Computed values

According to GGA-PBEsol, CuNbO3 [P2_1/c] (+1% biaxial strain in the (001) plane) has an absorption edge at α = 10 μm⁻¹ of 1.500 eV, an optical reflectance for 589 nm light of 36.99 %, a RI at 589 nm of 3.316, an extinction coefficient at 589 nm of 1.556, a RI at 193 nm of 1.851 and an extinction coefficient at 193 nm of 1.451.

At the HSE level, ZnBi2O6 [Pnnm] (on the lattice of NiBi2O6) shows an absorption edge at α = 10 μm⁻¹ of 1.304 eV, an optical reflectance for 589 nm light of 27.57 %, a RI at 589 nm of 2.795, an extinction coefficient at 589 nm of 1.016, a RI at 193 nm of 1.642 and an extinction coefficient at 193 nm of 0.755.

According to r²SCAN, YSeH [P-6m2] has an absorption edge at α = 10 μm⁻¹ of 3.339 eV, an optical reflectance for 589 nm light of 26.01 %, a RI at 589 nm of 3.082, an extinction coefficient at 589 nm of 0.000, a RI at 193 nm of 1.891 and an extinction coefficient at 193 nm of 2.323.

According to evGW0@r²SCAN, CaGe3Te4 [Pm] has an absorption edge at α = 10 μm⁻¹ of 1.139 eV, an optical reflectance for 589 nm light of 51.49 %, a RI at 589 nm of 4.251, an extinction coefficient at 589 nm of 2.736, a RI at 193 nm of 1.084 and an extinction coefficient at 193 nm of 1.997.

At the HSE level, 2H-SrNiO3 (at 9 GPa) shows an absorption edge at α = 10 μm⁻¹ of 3.488 eV and a RI at 193 nm of 1.223.

At the SCAN+rVV10 level, HSbS2 [C2/m] shows an absorption edge at α = 10 μm⁻¹ of 2.460 eV, an optical reflectance for 589 nm light of 31.16 %, a RI at 589 nm of 3.498, an extinction coefficient at 589 nm of 0.304, a RI at 193 nm of 1.264 and an extinction coefficient at 193 nm of 1.638.

At the GW (G0W0@r²SCAN) level, GaAl2B2P5 [R3m] shows an absorption edge at α = 10 μm⁻¹ of 3.663 eV, an optical reflectance for 589 nm light of 25.61 %, a RI at 589 nm of 3.049, an extinction coefficient at 589 nm of 0.002, a RI at 193 nm of 2.754 and an extinction coefficient at 193 nm of 3.534.

At the r²SCANh level, Cd3PbS3Se [Amm2] shows an absorption edge at α = 10 μm⁻¹ of 2.998 eV, an optical reflectance for 589 nm light of 21.02 %, a RI at 589 nm of 2.694, an extinction coefficient at 589 nm of 0.000, a RI at 193 nm of 2.211 and an extinction coefficient at 193 nm of 2.129.

At the r²SCAN level, ThTeF2 [Pmmn] shows an absorption edge at α = 10 μm⁻¹ of 1.997 eV, an optical reflectance for 589 nm light of 28.70 %, a RI at 589 nm of 3.183, an extinction coefficient at 589 nm of 0.600, a RI at 193 nm of 1.681 and an extinction coefficient at 193 nm of 1.754.

According to HSE, Na2BeGeAs2 [P3m1] has an absorption edge at α = 10 μm⁻¹ of 2.285 eV, an optical reflectance for 589 nm light of 32.53 %, a RI at 589 nm of 3.637, an extinction coefficient at 589 nm of 0.245, a RI at 193 nm of 1.764 and an extinction coefficient at 193 nm of 2.329.

According to GGA-PBEsol, AgBC4N4 [P-43m] (+1.6% biaxial strain in the (001) plane) has an absorption edge at α = 10 μm⁻¹ of 4.179 eV, an optical reflectance for 589 nm light of 7.978 %, a RI at 589 nm of 1.787, an extinction coefficient at 589 nm of 0.000, a RI at 193 nm of 2.071 and an extinction coefficient at 193 nm of 0.129.

According to GGA-PBEsol, BaFeSbO6 [P312] (on the lattice of BaRuSbO6) has an absorption edge at α = 10 μm⁻¹ of 1.498 eV, an optical reflectance for 589 nm light of 25.75 %, a RI at 589 nm of 2.566, an extinction coefficient at 589 nm of 1.053, a RI at 193 nm of 1.325 and an extinction coefficient at 193 nm of 0.673.

According to HSE, KNaLiAg3P2 [R3m] (on the lattice of KNaLiAu3P2) has an absorption edge at α = 10 μm⁻¹ of 1.741 eV, a RI at 589 nm of 3.506, a RI at 193 nm of 1.119 and an extinction coefficient at 193 nm of 1.509.

At the HSE level, Zn3S2Se [P-4m2] shows an absorption edge at α = 10 μm⁻¹ of 4.171 eV, an optical reflectance for 589 nm light of 17.65 %, a RI at 589 nm of 2.449, an extinction coefficient at 589 nm of 0.000, a RI at 193 nm of 3.490 and an extinction coefficient at 193 nm of 1.155.

According to HSE, K2Li2TiSe4 [C222] has an absorption edge at α = 10 μm⁻¹ of 3.476 eV, an optical reflectance for 589 nm light of 14.29 %, a RI at 589 nm of 2.215, an extinction coefficient at 589 nm of 0.000, a RI at 193 nm of 2.178 and an extinction coefficient at 193 nm of 1.140.

According to revM06, B8 BaO (-2.4% biaxial strain in the (11-20) plane) has an absorption edge at α = 10 μm⁻¹ of 6.266 eV, an optical reflectance for 589 nm light of 9.896 %, a RI at 589 nm of 1.918, an extinction coefficient at 589 nm of 0.000, a RI at 193 nm of 2.363 and an extinction coefficient at 193 nm of 0.165. As measured, unstrained BaO (rock-salt, Fm-3m) has a refractive index of 1.98 (at 589 nm).

According to HLE17, Ca2AlTaO6 [Fm-3m] (on the lattice of Sr2AlTaO6) has an absorption edge at α = 10 μm⁻¹ of 4.522 eV, an optical reflectance for 589 nm light of 12.75 %, a RI at 589 nm of 2.111, an extinction coefficient at 589 nm of 0.000, a RI at 193 nm of 1.990 and an extinction coefficient at 193 nm of 0.811.

According to HSE, Pb2Hf2ZrO8 [C2/m] has an absorption edge at α = 10 μm⁻¹ of 5.155 eV, an optical reflectance for 589 nm light of 12.56 %, a RI at 589 nm of 2.098, an extinction coefficient at 589 nm of 0.000, a RI at 193 nm of 2.799 and an extinction coefficient at 193 nm of 0.888.

At the r²SCAN+D3(BJ) level, HfS2O6 [P-3m1] shows an absorption edge at α = 10 μm⁻¹ of 5.451 eV, an optical reflectance for 589 nm light of 9.077 %, a RI at 589 nm of 1.862, an extinction coefficient at 589 nm of 0.000, a RI at 193 nm of 2.117 and an extinction coefficient at 193 nm of 0.697.

According to TASK, CrSi2 [Fddd] has an absorption edge at α = 10 μm⁻¹ of 1.127 eV, an optical reflectance for 589 nm light of 51.15 %, a RI at 589 nm of 4.870, an extinction coefficient at 589 nm of 2.328, a RI at 193 nm of 2.970 and an extinction coefficient at 193 nm of 3.300. In the lab, CrSi2 (P6222) shows a refractive index of 5.462 (at 1549.8 nm, polycrystalline film).

According to r²SCAN, NaCl-type MgTe (-0.5% uniaxial strain along [001]) has an absorption edge at α = 10 μm⁻¹ of 3.012 eV, an optical reflectance for 589 nm light of 26.10 %, a RI at 589 nm of 3.089, an extinction coefficient at 589 nm of 0.000, a RI at 193 nm of 1.710 and an extinction coefficient at 193 nm of 2.780.

According to GGA-PBEsol, Al6PAs5 [R3] has an absorption edge at α = 10 μm⁻¹ of 2.775 eV, an optical reflectance for 589 nm light of 33.08 %, a RI at 589 nm of 3.707, an extinction coefficient at 589 nm of 0.031, a RI at 193 nm of 1.167 and an extinction coefficient at 193 nm of 2.585.

According to GGA-PBEsol, TlPS3 [Immm] has an absorption edge at α = 10 μm⁻¹ of 2.529 eV, an optical reflectance for 589 nm light of 28.22 %, a RI at 589 nm of 3.252, an extinction coefficient at 589 nm of 0.210, a RI at 193 nm of 2.013 and an extinction coefficient at 193 nm of 1.648.

At the HSE06+D3 level, SO2 [Aea2] shows an absorption edge at α = 10 μm⁻¹ of 5.351 eV, an optical reflectance for 589 nm light of 4.793 %, a RI at 589 nm of 1.561, an extinction coefficient at 589 nm of 0.000, a RI at 193 nm of 2.198 and an extinction coefficient at 193 nm of 0.263. In experiments on SO2 (Aea2), the refractive index is 1.48 (film, at 670 nm, 85 K, two-angle laser interferometry).